Computed values

Task: estimate the LDA result for PbCdSe2 in P3m1, No. 156 (at 2 GPa).
Answer: CBM effective mass 0.21 m_0

Task: estimate the r2SCAN result for ScZrN in P-6m2, No. 187.
Answer: calculated E_g 0.00 eV

Task: estimate the HSE06 result for Co2Ni2Cu3 in Imm2, No. 44 (-1.5% uniaxial strain along [001], other dimensions held) (remark: doubtful: the run may have ended in a false, metastable or unconverged electronic or spin state).
Answer: average DOS within approximately ±0.2 eV of the Fermi level 0.337 states/eV per atom, spin polarization near E_F -32.83 % and largest atomic spin magnetic moment 2.240 Bohr magnetons

Task: estimate the EV93 result for CaMgGe2P4 in I-4, No. 82 (on the lattice of CaMgSi2P4).
Answer: harmonic average of the effective mass of holes over crystal directions 0.515 m_0

Task: estimate the Stillinger-Weber (force field) result for Zn2Cd2S2SeTe in Amm2, No. 38.
Answer: average volume per atom 25.1 Å³ per atom

Task: estimate the MGGAC result for CaMnCl4 in P2/m, No. 10.
Answer: largest atomic spin magnetic moment 4.599 Bohr magnetons

Task: estimate the optB88-vdW result for VSn3S7Se in P3m1.
Answer: magnetic moment 0.08 Bohr magnetons per atom

Task: estimate the HSE06 result for Ir7Hg in Fm-3m (on the lattice of Ir7In) (remark: doubtful).
Answer: average DOS within approximately ±0.2 eV of the Fermi level 0.538 states/eV per atom

Experiment gives Bi2Te3 (R-3m) a volume of 33.87 Å³/atom (diffraction).
Q: What does PBEsol+D3(BJ) give for Bi2Te3 (bismuth telluride) in C2/m, No. 12?
A: The average volume per atom is 32.3 Å³ per atom.

Q: What does HSE06 give for BaTiSe3 (barium titanium selenide) in Pm-3m, No. 221?
A: The average volume per atom is 25.4 Å³ per atom.

Experimentally, Pb4SO7 (phase not stated) has a formation enthalpy of -388.8 kcal/mol (298 K).
Q: What does r2SCAN give for Pb4SO7 in R3 (remark: doubtful: it includes the strain energy of another functional's geometry)?
A: The enthalpy of formation is -0.75 eV/atom.

Task: estimate the r2SCAN+rVV10 result for Pd2CuIn in P4/mmm, No. 123.
Answer: enthalpy of formation -0.44 eV/atom

Q: What does PBEsol give for Sc3CoGa3Ge2 in P-62m, No. 189 (remark: without LO-TO splitting)?
A: The highest-frequency Γ mode without LO–TO splitting is 270 cm^-1.

Task: estimate the HSEsol result for Ta3O8 in Pmma, No. 51 (+0.75% uniaxial strain along [010]).
Answer: calculated E_g 0.00 eV

Q: What does MACE-MPA-0 (machine-learned potential) give for Sc3S in Cmcm, No. 63 (-1.5% uniaxial strain along [010])?
A: The average volume per atom is 20.1 Å³ per atom.

Q: What does HSE06 give for B2Al5P7 in R3m, No. 160?
A: The calculated E_g is 1.80 eV.

Task: estimate the PBEsol result for CdHgZn2Te4 in Pm.
Answer: lowest optical-branch frequency at the BZ center (negative for an imaginary mode) 26.33 cm^-1

Task: estimate the LDA result for CaCu2Sn2 in P4/nmm, No. 129 (remark: doubtful: it includes the strain energy of another functional's geometry).
Answer: enthalpy of formation -0.33 eV/atom

Q: What does optB88-vdW give for Hf4AlC2Se in P-6m2 (+1.5% biaxial strain in the (0001) plane)?
A: The calculated E_g is 0.00 eV.

Q: What does PET-OMat-S (machine-learned potential) give for ScIrCoGe in F-43m, No. 216?
A: The average volume per atom is 14.6 Å³ per atom.

Q: What does LDA give for Nb8Tl in I4/mmm, No. 139?
A: The average DOS within approximately ±0.2 eV of the Fermi level is 1.075 states/eV per atom.

Task: estimate the RPA@PBEsol result for TaPtCoZn in F-43m, No. 216 (remark: not the ground state; doubtful: it includes the strain energy of another functional's geometry).
Answer: enthalpy of formation -0.35 eV/atom

Q: What does PBEsol give for VFe2C in Pna21 (-2.25% uniaxial strain along [100], other dimensions held)?
A: The calculated E_g is 0.00 eV.

Q: What does PBEsol give for TiRu4NiAl2 in R-3m, No. 166?
A: The average volume per atom is 13.1 Å³ per atom.